PET-OMAD-S (machine-learned potential) run on cubic Ca3 N1 Sb1 [Pm-3m, no. 221] finished: average volume per atom = 22.1 Å^3/atom [lab value: volume = 22.87 Å³/atom (diffraction)]
r2SCAN run on orthorhombic intermetallic WMoIrCu [Pmm2, no. 25] finished: E_form = -0.02 eV atom⁻¹